Calculations on LaGeN2F [Cmcm, orthorhombic] with HSE06 yield a lattice constant a of 3.710 Å, a unit-cell parameter b of 11.00 Å, a lattice parameter c of 7.745 Å, a ρ of 5.434 g/cm³, an average nearest-neighbor distance of 2.036 Å and a shortest bond length from F to its first coordination sphere of 2.574 Å.
With HSE06, we obtain for Cu2CdSiSTe2Se [Cm, monoclinic] a lattice constant a of 8.275 Å, a unit-cell parameter b of 8.424 Å, a lattice parameter c of 6.957 Å, a ρ of 5.365 g/cm³, an average nearest-neighbor distance of 2.373 Å and a β angle of the conventional unit cell of 126.0 °.
Calculations on GaAl2PAs2 [I-4m2, tetragonal] (ε_[001] = -1%, uniaxial) with r2SCAN yield a lattice constant a of 3.980 Å, a lattice parameter c of 16.60 Å, a ρ of 3.845 g/cm³, an average nearest-neighbor distance of 2.415 Å, a shortest bond length from P to its first coordination sphere of 2.389 Å and a maximum first-shell bond length around phosphorus of 2.389 Å.
Calculations on 3R-molybdenum diselenide [R3m, rhombohedral] with HSE06+D3 yield a lattice constant a of 3.266 Å, a lattice parameter c of 19.62 Å, a ρ of 6.980 g/cm³, an average nearest-neighbor distance of 2.506 Å, a shortest bond length from Mo to its first coordination sphere of 2.506 Å and a maximum first-shell bond length around molybdenum of 2.506 Å. Experimentally, it has a = 3.296 Å (3R). Experimentally, MoSe2 (P63/mmc) has a density of 6.9 g/cm³.
With PBEsol, we obtain for Si5C [Imm2, orthorhombic] (P = 1.5 GPa) a lattice constant a of 3.516 Å, a unit-cell parameter b of 10.77 Å, a lattice parameter c of 5.066 Å, a ρ of 2.640 g/cm³, an average nearest-neighbor distance of 2.049 Å and a shortest bond length from Si to its first coordination sphere of 1.896 Å.
With HSE06, we obtain for anatase-type tin dioxide a lattice constant a of 3.988 Å, a lattice parameter c of 10.21 Å, a ρ of 6.167 g/cm³, an average nearest-neighbor distance of 2.051 Å and an average distance between Sn and its 6 nearest neighbours of 2.058 Å. Experimentally, SnO2 (P42/mnm) has a density of 6.99 g/cm³.
With r2SCAN, we obtain for the Fe-Co compound Fe2Co [P-3m1, trigonal] (-3% isotropic strain within the (0001) plane) a lattice constant a of 3.889 Å, a lattice parameter c of 5.019 Å, a ρ of 8.620 g/cm³, an average nearest-neighbor distance of 2.395 Å, a shortest bond length from Fe to its first coordination sphere of 2.395 Å and a maximum first-shell bond length around iron of 2.514 Å.
With r2SCAN, we obtain for CsRbLiRhBr6 [P3m1, trigonal] a lattice constant a of 7.477 Å, a lattice parameter c of 6.434 Å, a ρ of 4.305 g/cm³, an average nearest-neighbor distance of 2.760 Å, a shortest bond length from Li to its first coordination sphere of 2.688 Å and a maximum first-shell bond length around lithium of 2.698 Å.
With PBEsol, we obtain for perovskite YRuO3 a lattice constant a of 5.818 Å, a unit-cell parameter b of 7.496 Å, a lattice parameter c of 5.119 Å, a ρ of 7.081 g/cm³, an average nearest-neighbor distance of 2.069 Å and a shortest bond length from Ru to its first coordination sphere of 2.016 Å. In the lab, it shows a = 5.825, b = 7.554, c = 5.209 Å (300 K, synchrotron X-ray powder refinement, on the paper's own axes).
Calculations on NiSnF6 (nickel tin fluoride) [R-3, rhombohedral] (P = 5 GPa) with HSE06 yield a lattice constant a of 4.897 Å, a lattice parameter c of 13.82 Å, a ρ of 5.056 g/cm³, an average nearest-neighbor distance of 1.964 Å, a shortest bond length from Sn to its first coordination sphere of 1.961 Å and a maximum first-shell bond length around tin of 1.961 Å. In the lab, NiSnF6 (R-3) at ambient pressure shows a = 5.152, c = 13.763 Å (diffraction).
Calculations on RbAgZnSe2 (rubidium silver zinc selenide) [Cmme, orthorhombic] with HSE06 yield a lattice constant a of 6.142 Å, a unit-cell parameter b of 14.11 Å, a lattice parameter c of 6.678 Å, a ρ of 4.782 g/cm³, an average nearest-neighbor distance of 2.711 Å and an average distance between Ag and its 2 nearest neighbours of 2.490 Å.
Calculations on RuHCl6 [C2/m, monoclinic] (P = 2 GPa) with r²SCAN+rVV10 yield a lattice constant a of 5.911 Å, a unit-cell parameter b of 10.03 Å, a lattice parameter c of 5.876 Å, a ρ of 3.258 g/cm³, an average nearest-neighbor distance of 1.995 Å and an average nearest-neighbor distance at the 6-coordinate Ru site of 2.295 Å.
Calculations on CrSi2 (chromium disilicide) [I4/mmm, tetragonal] with r2SCAN yield a lattice constant a of 3.054 Å, a lattice parameter c of 7.471 Å, a ρ of 5.157 g/cm³ and an average nearest-neighbor distance of 2.446 Å. As measured, CrSi2 (C40, P6222) has a density of 4910 kg/m³, or 4.91 g/cm³.
Calculations on the Ti-Cu-Al compound Ti2CuAl3 [R-3m, rhombohedral] (+1.5% isotropic strain within the (11-20) plane) with r2SCAN yield a lattice constant a of 5.200 Å, a lattice parameter c of 12.02 Å, a ρ of 4.297 g/cm³, an average nearest-neighbor distance of 2.639 Å, a shortest bond length from Al to its first coordination sphere of 2.494 Å and a maximum first-shell bond length around aluminum of 2.600 Å.
With r2SCAN, we obtain for the V-Ir compound VIr3 [Pm-3m, cubic] a lattice constant a of 3.816 Å, a ρ of 18.75 g/cm³, an average nearest-neighbor distance of 2.698 Å and an average distance between V and its 12 nearest neighbours of 2.698 Å. As measured, it has a = 3.812 Å (diffraction).
With r2SCAN, we obtain for MgCd2SeTe2 [Cm, monoclinic] a lattice constant a of 14.93 Å, a unit-cell parameter b of 4.520 Å, a lattice parameter c of 6.353 Å, a ρ of 4.988 g/cm³, an average nearest-neighbor distance of 2.679 Å and a β angle of the conventional unit cell of 115.0 °.